Computed values

## trigonal Ti2ZrSe2Te4 in P3m1, biaxially strained by -1.6% in the (0001) plane
r2SCAN+rVV10 results
computed band gap: 0.0 eV

## tetragonal MoCo4Ga3 in P4/mmm
r²SCAN results
computed band gap: 0.0 eV

## Ru3Ni2Cu in P3m1
r²SCAN results
computed band gap: 0.0 eV

## orthorhombic HfTi3SiC2 in Cmcm
WC results
computed band gap: 0.0 eV

## hexagonal KIBr2 in P6_3/mmc
M08-HX results
computed band gap: 5.5 eV

## KNaMnCl6 in C2, spins 120° spiral
HSE06 results
computed band gap: 2.6 eV

## triclinic C27H22N2O in P-1, at 2 gigapascals
DD-r2SCANH results
computed band gap: 3.3 eV

## Hf3Ni in Cmcm
BEEF-vdW results
computed band gap: 0.0 eV

## MnFe3 in Pmma, +4.5% uniaxial strain along [100]
HSE06 results
computed band gap: 0.0 eV

## tetragonal Ca3Cu2O4Cl2 in I4/mmm
PBEsol results
computed band gap: 0.0 eV
measured: band gap 1.4 eV (single crystal, 77 K, scanning tunnelling spectroscopy)

## PtPdNi3 in Imm2
HSE06 results
computed band gap: 0.0 eV

## trigonal AgGaS2 in P3m1, uniaxial strain ∥ [11-20]: -3%
HSE06 results
computed band gap: 1.6 eV
measured: unstrained AgGaS2 (I-42d): band gap 2.56 eV

## rhombohedral GaAl3BP5 in R3m, biaxially strained by -1% in the (10-10) plane
evGW0@r2SCAN results
computed band gap: 2.0 eV

## Cd3ZnSSe3 in P3m1, +1.5% uniaxial strain along [1-100], other dimensions held
HSE06 results
computed band gap: 1.5 eV

## Pt5Co2Sn in I4/mmm, on the lattice of Ni5Co2Sn
PBEsol+DMFT results
computed band gap: 0.0 eV

## Cs4Ag2PAs in Amm2, +1.6% biaxial strain in the (100) plane, other dimensions held
MS2 results
computed band gap: 1.2 eV

## monoclinic Fe8Al2Si in C2/m, ferromagnetic order
PBEsol results
computed band gap: 0.0 eV

## orthorhombic BaNiGe2 in Cmcm
HISS results
computed band gap: 0.0 eV

## trigonal Hg3Zn3Se5Te in P3m1
WC results
computed band gap: 0.0 eV

## monoclinic SnGeS2Se2 in Cm, biaxially strained by +1% in the (100) plane
r²SCAN results
computed band gap: 0.8 eV

## BaOsN3 in Pmc21
vdW-DF-C09 results
computed band gap: 0.0 eV

## tetragonal KCuBi2O2Se2 in P-4m2, in the AgCuBi2O2Se2 lattice
TASK results
computed band gap: 1.4 eV

## W2Mo2Se3Te5 in P3m1, -4.5% biaxial strain in the (0001) plane, other dimensions held
HSE06@PBE results
computed band gap: 0.9 eV

## tetragonal Gd2MoO6 in I-42m
PBEsol+SOC results
computed band gap: 3.1 eV
measured: Gd2MoO6 (C2/c): band gap 3.28 eV (powder, absorption edge from reflection spectrum)

## CeCoNiAs2 in P4/nmm
r²SCAN results
computed band gap: 0.0 eV

## monoclinic Na3TaF8 in C2/c, at 4 gigapascals
HSE03 results
computed band gap: 6.9 eV

## triclinic C10H15N3S8 in P1
HSE06+D3 results
computed band gap: 2.6 eV

## hexagonal VCo3 in P6_3/mmc, (0001)-plane biaxial strain: +3%, cell clamped out of plane
HSE06 results
computed band gap: 0.0 eV

## rhombohedral CaSnO3 in R-3
PBEsol+D3 results
computed band gap: 3.1 eV
measured: band gap 4.4 eV (powder, optical absorption)

## rhombohedral Pt2AgIn4 in R-3m, in the Ni2AgIn4 lattice
BEEF-vdW results
computed band gap: 0.0 eV

## ZrAu4 in I4/m
HSE06 results
computed band gap: 0.0 eV

## triclinic C3H3N7Se3 in P-1
LDA results
computed band gap: 0.0 eV